Computed values

At the PBEsol level, ZrTiO4 in Pmn21 shows a calculated Eg of 3.3 eV. Experimentally, ZrTiO4 (alloy, Pbcn) has a band gap of 3.65 eV (diffuse reflectance at room temperature).